DFT results

- SnSe (Fmm2), at 1 GPa: rVV10 a-axis length 6.068 angstrom, unit-cell parameter b 12.62 angstrom, c 6.068 angstrom, density 5.652 g/cm³, average distance from each atom to its closest neighbor 2.774 angstrom, distance from selenium to the closest atom in its first coordination shell 2.774 angstrom [measured: SnSe (Pnma) at ambient pressure: density 6.18 g/cm³ (theoretical (fully dense) density)]
- ZnCd<sub>2</sub>Mg<sub>2</sub>Te<sub>5</sub> (I-4m2, #119): r²SCAN a-axis length 4.545 angstrom, c 32.24 angstrom, density 4.870 g/cm³, average distance from each atom to its closest neighbor 2.772 angstrom
- chalcopyrite GaCuTe<sub>2</sub> (I-42d, #122), ε_[001] = -0.75%, uniaxial: HSE a-axis length 6.079 angstrom, c 11.94 angstrom, density 5.847 g/cm³, average distance from each atom to its closest neighbor 2.606 angstrom, distance from tellurium to the closest atom in its first coordination shell 2.594 angstrom, distance from Te to its farthest first-shell neighbor 2.640 angstrom [measured: unstrained GaCuTe2 (I-42d): a = 5.99, c = 11.91 Å (experimental value quoted from Hahn et al.); unstrained GaCuTe2 (chalcopyrite, I-42d): density 5.99 g/cm³]
- PbSi<sub>3</sub>C<sub>3</sub>Sn (Pm, #6), biaxially strained by +1% in the (001) plane: r²SCAN a-axis length 6.229 angstrom, unit-cell parameter b 3.255 angstrom, c 6.401 angstrom, density 5.709 g/cm³, average distance from each atom to its closest neighbor 1.995 angstrom, distance from tin to the closest atom in its first coordination shell 2.250 angstrom
- AlLa<sub>3</sub> (Pm-3m, #221): GGA-PBEsol a-axis length 4.887 angstrom, density 6.314 g/cm³, average distance from each atom to its closest neighbor 3.455 angstrom [measured: a = 5.049 Å (single crystal, 40 K, single-crystal X-ray diffraction), density 5.576 g/cm³ (cubic, X-ray density)]
- AlIn<sub>4</sub>P<sub>4</sub>Sb (Imm2, #44), ε_[010] = -0.75%, uniaxial: HSE a-axis length 4.198 angstrom, unit-cell parameter b 4.166 angstrom, c 29.82 angstrom, density 4.661 g/cm³, average distance from each atom to its closest neighbor 2.538 angstrom, distance from phosphorus to the closest atom in its first coordination shell 2.423 angstrom
- InCu<sub>5</sub> (P-62m, #189): GGA-PBEsol a-axis length 4.574 angstrom, c 4.252 angstrom, density 9.323 g/cm³, average distance from each atom to its closest neighbor 2.572 angstrom
- InAuPd<sub>2</sub> (P4/mmm, #123): r²SCAN a-axis length 4.144 angstrom, c 3.886 angstrom, density 13.05 g/cm³, average distance from each atom to its closest neighbor 2.841 angstrom
- V<sub>2</sub>Mg<sub>3</sub>O<sub>8</sub> (Cmce, #64), biaxially strained by +1.5% in the (100) plane: r²SCAN a-axis length 5.973 angstrom, unit-cell parameter b 11.61 angstrom, c 8.414 angstrom, density 3.447 g/cm³, average distance from each atom to its closest neighbor 1.796 angstrom, distance from oxygen to the closest atom in its first coordination shell 1.695 angstrom [measured: V2Mg3O8 (Cmce): a = 6.062, b = 11.44, c = 8.315 Å (powder, 298 K, X-ray diffraction, on the paper's own axes); unstrained V2Mg3O8 (orthorhombic, Cmce): density 3.473 g/cm³ (calculated crystallographic density)]
- MgGa5 (P-62m): GGA-PBEsol a-axis length 5.190 angstrom, c 4.654 angstrom, density 5.703 g/cm³, average distance from each atom to its closest neighbor 2.896 angstrom
- GaZn<sub>3</sub>O<sub>4</sub> (I-42m, #121): r²SCAN a-axis length 4.598 angstrom, c 9.177 angstrom, density 5.647 g/cm³, average distance from each atom to its closest neighbor 1.945 angstrom
- NiCs<sub>2</sub>F<sub>5</sub> (P4/mmm, #123): HSE a-axis length 6.450 angstrom, c 4.125 angstrom, density 4.059 g/cm³, average distance from each atom to its closest neighbor 2.165 angstrom, distance from cesium to the closest atom in its first coordination shell 3.111 angstrom, distance from Cs to its farthest first-shell neighbor 3.225 angstrom
- In<sub>3</sub>N<sub>2</sub>P (P3m1, #156), ε_[11-20] = +1%, uniaxial: r²SCAN a-axis length 3.735 angstrom, c 18.38 angstrom, density 5.993 g/cm³, average distance from each atom to its closest neighbor 2.246 angstrom, distance from indium to the closest atom in its first coordination shell 2.165 angstrom, distance from In to its farthest first-shell neighbor 2.512 angstrom
- Ga<sub>5</sub>InBAs<sub>7</sub> (R3m, #160), ε_[0001] = -3%, uniaxial: r²SCAN a-axis length 3.996 angstrom, c 66.45 angstrom, density 5.413 g/cm³, average distance from each atom to its closest neighbor 2.360 angstrom, distance from gallium to the closest atom in its first coordination shell 2.391 angstrom, distance from Ga to its farthest first-shell neighbor 2.436 angstrom
- PtO<sub>2</sub> (P6<sub>3</sub>mc, #186): r2SCAN+D3(BJ) a-axis length 3.128 angstrom, c 8.308 angstrom, density 10.71 g/cm³, average distance from each atom to its closest neighbor 2.034 angstrom, distance from platinum to the closest atom in its first coordination shell 2.034 angstrom, distance from Pt to its farthest first-shell neighbor 2.035 angstrom [measured: a = 3.1, c = 8.32 Å (powder); PtO2 (phase not stated): density 10200 kg/m³ (298 K)]
- AlN, ε_[0001] = +1%, uniaxial: r²SCAN a-axis length 3.101 angstrom, c 5.029 angstrom, density 3.250 g/cm³, average distance from each atom to its closest neighbor 1.890 angstrom, distance from nitrogen to the closest atom in its first coordination shell 1.890 angstrom, distance from N to its farthest first-shell neighbor 1.909 angstrom [measured: unstrained AlN (P63mc): a = 3.11, c = 4.982 Å (fully relaxed); unstrained AlN (hexagonal, P63mc): density 3.255 g/cm³ (298 K)]